Simulation summary

Formula; Space group; System; Method; Remark; Result; experiment
ScCuOS; P4/nmm; (100) surface, 10.8 Å film; r2SCAN+D3(BJ)-ATM; doubtful: the cells may differ in a second way, such as a distortion that only some of them made, so their differences needn't come from the stated change; CBM depth below vacuum 2.41 eV; -
(110) tetragonal Hf4CuZn surface; No. 123; 6.7 Å film; TM; -; D(E) averaged from about 0.2 eV below to about 0.2 eV above EF 1.292 states/eV per atom; -
tetragonal Ir2PtNiAl4; No. 99; Zn-for-Ir substitution (8-fold site), 1 in 8; OFR2; doubtful: it includes the strain energy of another functional's geometry; ΔE_sub 2.10 eV; -
monoclinic Ti8GaC4; No. 12; Mn-for-Ti substitution (site 2 of 2), 1 in 16; r²SCAN; -; ΔE_sub 2.03 eV; -
(100) tetragonal ScIn2AlN4 surface; No. 82; 9.6 Å film; PET-OMat-S (machine-learned potential); -; surface formation energy 2.57 J/m2; -
tetragonal Hf2CrIr; No. 123; -; MACE-MPA-0 (machine-learned potential); -; volume per atom 17.1 Å³ per atom; -
cubic calcium nitride fluoride; No. 227; -; PBEsol+D3(BJ); -; effective mass of electrons 0.40 m_0; -
(101) tetragonal V8Ru surface; No. 139; 11.2 Å film; r²SCAN; -; work function φ 3.82 eV; -
CoPtO4; I41md; Al substituting for Co, 1 in 4; PBEsol+DMFT; -; "maximum PM-phase persistent d-shell moment 0.112 μ_B; maximum short-time (τ = 0) d-shell moment 1.210 μ_B"; -
tetragonal TaFe2Al; No. 123; neutral Ta vacancy, 32-atom cell, from the pure elements; HSE; doubtful: it includes the strain energy of another functional's geometry; energy of formation 5.93 eV; -
monoclinic SnSSe; No. 15; -; HSE06+D3; -; calculated bandgap 1.86 eV; SnSSe (alloy, P-3m1): band gap 1.59 eV (nanostructure, diffuse reflectance)
monoclinic CoNiAuAgSn4; No. 8; -; BEEF-vdW; -; D(E) averaged from about 0.4 eV below to about 0.4 eV above EF 0.629 states/eV per atom; -